| Crystal | Space group | Case | Functional | Remark | Volume per atom [A^3/atom] | expt. |
|---|---|---|---|---|---|---|
| La2Ti2O7 pyrochlore | - | +2% equibiaxial strain in (110) | PET-MAD-S 1.6+D3(BJ) (machine-learned potential) | - | 13.1 | unstrained La2Ti2O7 (P21): volume = 12.65 Å³/atom (diffraction) |
| La1 Nb1 O4 | No. 115 | - | GGA-PBEsol | - | 12.4 | La1 Nb1 O4 (C2/c): volume = 13.85 Å³/atom (diffraction) |
| Hf1 O6 Pb2 Ti1 | No. 107 | -2% equibiaxial strain in (100) | GGA-PBEsol | - | 12.8 | - |
| Si3GeO8 | Immm | - | rigid-ion Morse (force field) | - | 8.6 | - |
| B1 Fe3 V3 | No. 227 | - | GGA-PBE | - | 11.6 | - |
| Te2 Ti1 | No. 227 | - | DFT-LDA | - | 25.5 | Te2 Ti1 (P-3m1): volume = 26.76 Å³/atom (diffraction) |
| Zn2SeTe | P3m1 | at 8 GPa | MACE-MPA-0 (machine-learned potential) | - | 23.6 | - |
| F14 Ge1 Si1 Tl6 | No. 65 | - | GGA-PBEsol | - | 16.7 | - |
| Hf2 N5 Ti3 | No. 12 | -1% equibiaxial strain in (001) | PET-MAD-S 1.6 (machine-learned potential) | - | 10.3 | - |
| double perovskite Ba2ScNbO6 | - | - | MACE-MPA-0 (machine-learned potential) | - | 14.4 | - |
| Mo2 S3 Se1 | No. 31 | - | GFN1-xTB (tight binding) | doubtful: it relaxed to a cell whose proportions differ from the given one's by over 8% | 18.5 | - |
| Hg1 Se1 Sn1 Te1 | No. 123 | - | PET-MAD-S 1.6 (machine-learned potential) | - | 27.9 | - |
| NiAs-type VP | P63/mmc | - | GGA-PBE | - | 13.4 | volume = 13.62 Å³/atom (diffraction) |
| cubic LaCoO3 | Pm-3m | at 3 GPa | WC | - | 10.7 | LaCoO3 (Pm-3m) at ambient pressure: volume = 11.15 Å³/atom (diffraction) |
| Ge7 S1 Se3 Te3 | No. 8 | - | GGA-PBEsol | - | 23.5 | - |
| Ge1 N8 Si3 Sn2 | No. 6 | - | GGA-PBEsol | - | 12.6 | - |
| β-Ge3N4 | - | +1.6% [0001] uniaxial strain | r²SCAN | - | 12.4 | - |
| Cr1 Mg1 O2 | No. 166 | - | DFT-LDA | not the ground state | 8.8 | - |
| O5 Sn4 | No. 87 | - | DFT-LDA | - | 15.6 | - |
| As6 Ga2 In5 P1 | No. 160 | +1.5% equibiaxial strain in (0001) | SevenNet-0 (machine-learned potential) | - | 27.9 | - |
| body-centered cubic Nb | - | - | RPBE | - | 18.4 | volume = 17.98 Å³/atom (diffraction) |
| Pb1 S5 Sn4 | No. 139 | +1.5% equibiaxial strain in (001) | r²SCAN | - | 25.5 | - |
| cubic Laves phase MgZn2 | - | - | optB88-vdW | - | 16.5 | MgZn2 (P63/mmc): volume = 16.23 Å³/atom (diffraction) |
| Ga2 In2 Se3 Te1 | No. 8 | +3% equibiaxial strain in (100) | DFT-LDA | - | 27.9 | - |